* In<sub>6</sub>As<sub>5</sub>Sb [P3m1, no. 156], sulfur on the arsenic site (site 1 of 5), 1/15 substitution: r2SCAN substitution energy 0.0 eV
* ScSbSeTe2 [Cm], Pb substituting for Sc (9-fold site), 1 in 6: PBE+D3(BJ) lattice constant a 13.99 Å, lattice constant b 3.898 Å, lattice constant c 10.03 Å, mean distance from the doped site to its 9 nearest neighbours 3.328 Å, change in volume per atom 2.713 %
* Cr<sub>2</sub>Si<sub>2</sub>TeS<sub>5</sub>, sheet: WC (remark: not the ground state) magnetic moment 0.6 μB per atom
* BiSbSe<sub>2</sub>Te [R-3m, no. 166]: TPSS (remark: doubtful: it includes the strain energy of another functional's geometry) formation energy -0.3 eV per atom
* lead iodide PbI<sub>2</sub>, sheet: PBEsol electron affinity 3.9 eV
* GaAl<sub>2</sub>InAs<sub>3</sub>Sb (010) [Cm, no. 8], 8.3 Å thick: LDA ionization energy 5.1 eV
* hafnium zirconium titanium nitride HfZr<sub>2</sub>TiN<sub>4</sub> [I4/mmm, no. 139], neutral titanium antisite on the hafnium site, simulation box of 32 atoms: PBEsol mean outward shift of the defect site's first shell of neighbours -0.015 Å, largest shift of a host atom 0.028 Å
* half-Heusler ZnLiP: PBE volume 16 Å³ per atom; vs experiment: volume = 16.08 Å³/atom (diffraction)
* beta-TaNO, carbon on the nitrogen site, 1/8 substitution: HSE06 computed widest gap near the Fermi level 1.264 eV, computed gap between filled and empty levels 1.025 eV, net spin moment of the cell 0.999 μB, largest spin moment on one atom 0.281 μB; vs experiment: undoped TaNO (P21/c): band gap = 2.4 eV (powder, metal-loaded photocatalyst)
* Ag<sub>2</sub>Au<sub>3</sub>In<sub>5</sub> intermetallic [Pm, no. 6]: r2SCAN formation energy -0.1 eV per atom
* MnCoNi<sub>2</sub> intermetallic [F-43m, no. 216]: MEAM (force field) volume 11 Å³ per atom
* rocksalt NiO (001), 6.3 Å thick: PBE (remark: not the ground state; doubtful) density of states within about 0.2 eV of the Fermi level 0.835 states/eV per atom, spin polarisation near the Fermi level -13.76 %, largest spin moment on one atom 1.322 μB
* zirconium nickel germanide ZrNiGe<sub>2</sub> [Pmn2<sub>1</sub>, no. 31]: RPBE (remark: doubtful: it includes the strain energy of another functional's geometry) formation energy -0.4 eV per atom
* strontium manganese arsenide SrMn<sub>2</sub>As<sub>2</sub> [P-3m1, no. 164]: PBEsol (remark: not the ground state) lattice constant a 3.953 Å, lattice constant c 7.252 Å
* Al<sub>4</sub>Te<sub>2</sub>SeS [P3m1, no. 156], neutral missing aluminum atom (site 1 of 4), 32-atom simulation cell, with respect to the elemental phases: LDA formation energy 1.6 eV
* WMoSe3Te [P3m1], neutral Mo-on-W antisite, 24-atom cell: LDA computed widest gap near the Fermi level 0.593 eV, computed gap between filled and empty levels 0.593 eV
* In<sub>2</sub>CuPS<sub>2</sub> (100) [I-4m2, no. 119], 6.0 Å thick: PBEsol mean distance to the nearest neighbour 2.373 Å, distance between the film's outermost nuclei 4.623 Å, shortest distance between two atoms 2.225 Å
* RuCo<sub>6</sub> intermetallic [C2/m, no. 12], (100) slab, 11.7 Å thick: PBEsol computed band gap 0.0 eV
* Na<sub>3</sub>AgIn<sub>2</sub> intermetallic [Fd-3m, no. 227], gold on the silver site, 1/4 substitution: r2SCAN lattice constant a 13.61 Å, mean distance from the doped site to its 6 nearest neighbours 2.921 Å, change in volume per atom -0.665 %
* Pb6S3SeTe2 [P2/m], (110) surface, 7.6 Å film: PBE0@PBE ionization energy 5.7 eV
* magnesium cadmium telluride MgCd<sub>2</sub>Te<sub>3</sub> [P3m1, no. 156], (11-20) slab, 9.3 Å thick: HSE06@PBE electron affinity 3.6 eV
* indium gallium aluminum arsenide InGaAlAs<sub>3</sub> [Imm2, no. 44], (100) slab, 6.2 Å thick: PBE (remark: doubtful: it includes the strain energy of another functional's geometry) surface energy 0.6 J/m²
* K<sub>4</sub>I<sub>3</sub>Cl [Pm-3m, no. 221], tellurium on the chlorine site, 1/4 substitution: HSE06+D3(BJ) computed widest gap near the Fermi level 2.318 eV, computed gap between filled and empty levels 1.285 eV, net spin moment of the cell 1 μB, largest spin moment on one atom 0.463 μB
* barium copper oxide Ba<sub>2</sub>CuO<sub>3</sub> [Immm, no. 71], (100) slab, 7.6 Å thick: PBE (remark: doubtful: it includes the strain energy of another functional's geometry) surface energy 0.9 J/m²